Q: What does DFT (PBEsol) give for a sheet of Sb2SeTe2?
A: The calculated direct gap E_g,dir is 0.878 eV.

Task: estimate the RPBE result for ScGaO3 (C2/m).
Answer: calculated direct gap E_g,dir 3.447 eV

In experiments on MgO (rocksalt, Fm-3m), the band gap is 7.5 eV (approximate value).
Task: estimate the PBE0 result for wurtzite MgO (P63mc).
Answer: calculated direct gap E_g,dir 5.816 eV

Task: estimate the HSE06@PBE result for Mg₂Ge₂N₃Cl₃ (R3).
Answer: calculated direct gap E_g,dir 2.962 eV

In the lab, CsCl (Pm-3m) shows a band gap of 8.3 eV (CsCl type, mostly low-temperature values).
Task: estimate the PBE0@PBE result for alpha-CsCl (Pm-3m).
Answer: calculated direct gap E_g,dir 7.425 eV

Experimentally, ZrO2 (tetragonal, P42/nmc) has a smallest direct gap of 5.87 eV (film, nanostructure, 5 nm layers in Al2O3 nanolaminate, Al2O3 absorption subtracted, optical transmission and reflection).
Q: What does GW (G0W0 from PBE) give for t-ZrO₂ (under uniaxial strain of -1% in the [110] direction)?
A: The calculated direct gap E_g,dir is 5.609 eV.

Task: estimate the DFT (PBEsol) result for Hf₂ZrGeO₈ (Cmmm).
Answer: calculated direct gap E_g,dir 2.439 eV

Task: estimate the rev-vdW-DF2 result for HfSSe (P3m1).
Answer: calculated direct gap E_g,dir 1.638 eV

Q: What does HSE06@PBE give for GeSi2N4 (Cc) (-1.5% biaxial strain in the (001) plane)?
A: The calculated direct gap E_g,dir is 5.229 eV.

In the lab, WSSe (alloy, P63/mmc) shows an optical gap of 1.77 eV (1 layer, micro-photoluminescence peak).
Q: What does DFT (PBE) give for WSSe (R3m) (biaxially strained by +0.75% in the (0001) plane)?
A: The calculated direct gap E_g,dir is 1.727 eV.

Q: What does DFT (PBE) give for Y₃AlO₆ (Cm) (under 4 GPa)?
A: The calculated direct gap E_g,dir is 4.076 eV.

Q: What does HSE06@PBE give for Pb₂AsI (Amm2) (under 3 GPa)?
A: The calculated direct gap E_g,dir is 0.575 eV.